Formula & Symmetry & Case & measured & Theory & Remark & Result \\
\hline
cubic Ti-Fe compound TiFe & Pm-3m & +1.2% biaxial strain in the (001) plane & unstrained TiFe (Pm-3m): volume 13.18 Å³/atom (diffraction) & PET-OMat-S (machine-learned potential) & - & V/N 13.1 Å³/atom \\
rocksalt BaSe & Fm-3m & - & bulk modulus 43 GPa (high-pressure x-ray diffraction) & r2SCAN meta-GGA & - & bulk modulus 39 GPa \\
kesterite Cu2ZnSnSe4 & I-4 & - & Cu2ZnSnSe4 (I-42m): volume 22.93 Å³/atom (diffraction) & DFT (PBE) & - & V/N 24.0 Å³/atom \\
monoclinic ordered Sn$_{0.5}$Ge$_{0.5}$Si$_{2}$N$_{4}$ & Pm & - & - & GFN1-xTB (tight binding) & without LO-TO splitting & highest-frequency Γ mode without LO–TO splitting 917 cm-1 \\
PbZrO3 & Amm2 & - & - & HSE06@PBE & - & computed direct band gap 3.971 eV \\
orthorhombic barium lead titanium oxide (BaPbTi$_{2}$O$_{6}$) & Pmm2 & +1% uniaxial strain along [001] & - & DFT (PBEsol) & - & length of lattice vector a 3.919 Å; unit-cell parameter b 7.827 Å; unit-cell parameter c 4.144 Å; volumetric mass density 7.004 g/cm^3; average nearest-neighbour interatomic distance 2.034 Å; minimum first-shell coordination distance d$_{min}$ of Pb 2.507 Å \\
tetragonal Zr-Cd compound ZrCd$_{3}$ & I4/mmm & on the lattice of ZrAl3 & - & r2SCAN meta-GGA & - & electronic density of states near the Fermi level (within about 0.2 eV) 0.588 states/eV per atom \\
HfZr3N4 & Cmmm & +1.6% biaxial strain in the (010) plane, other dimensions held & - & DFT (PBEsol) & - & electronic density of states near the Fermi level (within about 0.2 eV) 0.331 states/eV per atom; strain-induced change in total energy 12.65 meV/atom; mean biaxial stress (tension positive) 10.27 GPa \\
orthorhombic Re-Ag compound Re$_{2}$Ag & Fmmm & - & - & DFT (PBEsol) & - & formation energy from the elements 0.47 eV atom⁻¹ \\
InGaP2 & P3m1 & - & Ga0.5In0.5P (alloy, F-43m): band gap 1.85 eV (direct) & B3PW91 & - & computed direct band gap 1.584 eV \\
InGaAlN3 & P3m1 & +1.5% biaxial strain in the (0001) plane & - & PET-MAD-S 1.6+D3(BJ) (machine-learned potential) & - & V/N 12.5 Å³/atom \\
CsNiSnO4 & P21 & - & - & PBE+U & - & largest single-site spin moment (m$_{max}$) 2.100 μ_B \\
orthorhombic lead hafnium niobium oxide (Pb$_{3}$HfNb$_{2}$O$_{9}$) & Cmmm & -0.5% biaxial strain in the (001) plane & - & PET-OMat-S (machine-learned potential) & - & strain-induced change in total energy 0.767 meV/atom; mean biaxial stress (tension positive) -1.775 GPa \\
monoclinic Ga$_{2}$InBN$_{4}$ & Pm & - & - & DFT (PBE) & - & computed energy gap 1.21 eV \\
TiZrMoSi6 & P2 & - & - & r2SCAN meta-GGA & - & computed energy gap 0.00 eV \\
RbLaOSe & Pmm2 & - & - & MACE-MPA-0 (machine-learned potential) & - & bulk modulus 30 GPa \\
Nb & Im-3m & +1.5% biaxial strain in the (001) plane, other dimensions held & - & WC & - & electronic density of states near the Fermi level (within about 0.2 eV) 1.526 states/eV per atom; average band velocity magnitude at E$_{F}$ 5.541 10⁵ m/s \\
trigonal ordered Sc$_{0.5}$Ga$_{0.5}$N & P3m1 & - & - & DFT (PBEsol) & - & formation energy from the elements -1.14 eV atom⁻¹ \\
monoclinic Bi$_{4}$AsO$_{4}$Br & C2/m & at 1 GPa & - & DFT (PBE) & - & distance from bismuth to the furthest atom in its first coordination sphere 2.425 Å; ΔV/V$_{0}$ -2.157 % \\
Hg4STe3 & P-4m2 & - & - & PET-MAD-S 1.6 (machine-learned potential) & - & single-crystal elastic constant C44 16.33 GPa; ν$_{H}$ 0.374; speed of sound (longitudinal, polycrystalline) 2.725 km/s; aggregate shear-wave velocity V$_{S}$ 1.221 km/s; Θ$_{D}$ (elastic) 127.8 K \\
hexagonal TaPI & P-6m2 & +4.5% shear strain between [11-20] and [1-100] & - & PBE+D3(BJ) & - & electronic density of states near the Fermi level (within about 0.4 eV) 0.585 states/eV per atom; strain-induced change in total energy 6.914 meV/atom; stress in shear 2.242 GPa \\
CuAu-ordered Ga2AsSb & P-4m2 & - & - & DFT (PBEsol) & without LO-TO splitting & highest-frequency Γ mode without LO–TO splitting 238 cm-1 \\
monoclinic ordered Ge$_{0.25}$Si$_{0.75}$O$_{2}$ & C2 & - & - & DFT (PBEsol) & - & minimum first-shell coordination distance d$_{min}$ of O 1.630 Å; distance from oxygen to the furthest atom in its first coordination sphere 1.761 Å \\
hexagonal nickel silicide (Ni$_{7}$Si$_{4}$) & P-6m2 & +1% biaxial strain in the (0001) plane & - & r2SCAN meta-GGA & - & electronic density of states near the Fermi level (within about 0.4 eV) 0.471 states/eV per atom \\
monoclinic ScYB$_{2}$N$_{4}$ & Cm & - & - & DFT-LDA & - & effective mass of electrons 0.77 m_e \\
rhombohedral lanthanum scandium aluminum oxide (LaScAl$_{2}$O$_{6}$) & R32 & - & - & SevenNet-0 (machine-learned potential) & without LO-TO splitting & highest-frequency Γ mode without LO–TO splitting 750 cm-1 \\
orthorhombic ordered CdSe$_{0.25}$Te$_{0.75}$ & Pmm2 & -4.5% biaxial strain in the (100) plane, other dimensions held & - & WC & - & computed direct band gap 0.555 eV \\
hexagonal ordered In$_{0.5}$Ga$_{0.5}$S$_{0.5}$Se$_{0.5}$ & P-6m2 & +2% biaxial strain in the (0001) plane & - & LDA (VWN) & doubtful: the gap is so narrow that the bands may be crossed or inverted & computed direct band gap 0.072 eV \\
cubic thallium lithium titanium oxide (TlLiTi$_{4}$O$_{8}$) & F-43m & - & - & DFT (PBE) & - & net spin moment 0.06 μB per atom \\
monoclinic indium sulfide (In$_{2}$S$_{3}$) & Cc & - & - & r2SCAN meta-GGA & - & effective mass of electrons 0.24 m_e \\
Na2CaNI & P4/mmm & - & - & mBJ & - & direction-averaged hole mass m$_{h}$ (harmonic mean) 0.793 m_e \\
MgZnO2 & P3m1 & +1% biaxial strain in the (11-20) plane & - & DFT (PBEsol) & - & lowest ω$_{opt}$(Γ) (< 0 if imaginary) 129.3 cm-1; one-third of the trace of the high-frequency dielectric tensor 3.818 \\